Mn$_{2}$MgCl$_{6}$ (No. 12), sheet, 1L nanosheet / HISS (remark: not the ground state) / largest atomic spin magnetic moment 4.644 μB
GaNi$_{2}$AgF$_{8}$ (No. 65), neutral nickel vacancy (VNi), calculated in a cell of 24 atoms / r²SCAN / largest atomic spin magnetic moment 1.809 μB
lead ferrotantalate (No. 87) / HSE06 (remark: not the ground state) / largest atomic spin magnetic moment 4.209 μB / directional harmonic mean hole mass ⟨1/m$_{h}$*⟩⁻¹ 0.459 m_0; vs measured: Pb2FeTaO6 (alloy, R3m): ordered moment = 3.08 μB (for Fe, 10 K, neutron powder diffraction)
SnIrMnTi (110) surface (No. 216), 8.7 Å thick film / r²SCAN (remark: doubtful) / largest atomic spin magnetic moment 4.242 μB
AlCrLa$_{3}$S$_{7}$ (No. 173) / r2SCAN+rVV10 / largest atomic spin magnetic moment 3.540 μB
CrInS$_{3}$, sheet / PBEsol / largest atomic spin magnetic moment 2.730 μB
Co$_{2}$RbSe$_{2}$ (No. 139) / HSE12 (remark: doubtful: the cells may be in different spin or electronic states, so their differences needn't come from the stated change) / largest atomic spin magnetic moment 2.316 μB; vs measured: ordered moment = 0.59 μB (single crystal, for Co, SQUID-VSM magnetisation)
Pt$_{6}$MnMg$_{5}$ (001) surface (No. 71), 12.4 Å thick film / PBEsol / largest atomic spin magnetic moment 3.772 μB
VYOSe$_{2}$ (No. 12) / HSE06 / largest atomic spin magnetic moment 1.934 μB
Cu$_{2}$Ni$_{3}$Co (110) surface (No. 99), 5.2 Å thick film / PBEsol / largest atomic spin magnetic moment 1.911 μB
Np$_{3}$ThO$_{4}$Se$_{4}$ (No. 107) / r²SCAN / largest atomic spin magnetic moment 3.189 μB
MnVSe3 (Pm), neutral Se vacancy (next to 3 Mn and 1 V), 30-atom cell / rVV10 (remark: doubtful) / largest atomic spin magnetic moment 3.467 μB
RuNiLaBaO$_{6}$ (100) surface (No. 82), 11.1 Å thick film / r2SCAN+rVV10 / largest atomic spin magnetic moment 1.754 μB
Ga$_{8}$Se$_{3}$S$_{5}$ (No. 1), neutral gallium vacancy (VGa) (site 1 of 8), calculated in a cell of 32 atoms / r2SCAN+D3(BJ)-ATM / largest atomic spin magnetic moment 0.102 μB
neodymium monophosphide (No. 225) / r²SCAN / largest atomic spin magnetic moment 3.037 μB; vs measured: ordered moment = 1.8 μB (cubic, for Nd, 4.2 K)
elpasolite ErNaRb$_{2}$F$_{6}$ / PBEsol+SOC (remark: doubtful) / largest atomic spin magnetic moment 2.783 μB / maximum absolute m$_{orb}$ over all atomic sites 4.435 μB
Ti$_{2}$ZrSiO$_{8}$ (No. 65), neutral oxygen vacancy (VO) (next to 1 Si and 2 Ti), calculated in a cell of 48 atoms / r²SCAN (remark: doubtful) / largest atomic spin magnetic moment 0.360 μB
cinnabar cadmium(II) telluride, substitutional phosphorus on the cadmium site (PCd), 1/12 substitution / r²SCAN / largest atomic spin magnetic moment 0.317 μB
ZrV$_{2}$MgO$_{6}$ (No. 146) / r2SCAN+rVV10 / largest atomic spin magnetic moment 1.647 μB
MnFe2F8 (I-42m), (101) surface, 8.7 Å film / LDA+U (remark: not the ground state) / largest atomic spin magnetic moment 4.684 μB
MnCs$_{2}$F$_{2}$Cl$_{4}$ (100) surface (No. 139), 13.8 Å thick film / PBEsol / largest atomic spin magnetic moment 2.522 μB
BiMnCuSe$_{3}$ (010) surface (No. 11), 7.9 Å thick film / PBEsol (remark: not the ground state) / largest atomic spin magnetic moment 4.147 μB
nickel(II) pyrovanadate (No. 12) / r2SCAN+rVV10 / largest atomic spin magnetic moment 1.655 μB
Mn$_{2}$CaNAs (No. 63) / r2SCAN+rVV10 / largest atomic spin magnetic moment 3.259 μB
La2Ni2O5 (C2/c) / AM05 (remark: doubtful: the moment doesn't fit the electron count, so bands are partly filled on this k-mesh) / largest atomic spin magnetic moment 1.060 μB
CoCuCl$_{3}$Br (No. 1) / HSE12 / largest atomic spin magnetic moment 2.637 μB
BaYb2NiO5 (Immm) / HSE06 (remark: 4f moments left out) / largest atomic spin magnetic moment 1.700 μB
NiPdF$_{6}$ (11$\bar{2}$0) surface (No. 148), 9.8 Å thick film / HISS / largest atomic spin magnetic moment 1.805 μB
Co$_{2}$Sr$_{3}$O$_{4}$Cl$_{2}$ (101) surface (No. 139), 3.8 Å thick film / HSE06 / largest atomic spin magnetic moment 2.532 μB
Ag$_{3}$CrSe$_{4}$ (No. 215) / HSE06 / largest atomic spin magnetic moment 2.603 μB
HoBi2O4Cl (P4/mmm) / r²SCAN / largest atomic spin magnetic moment 3.938 μB
VCrTlI$_{6}$ (11$\bar{2}$0) surface (No. 149), 14.2 Å thick film / r²SCAN / largest atomic spin magnetic moment 3.336 μB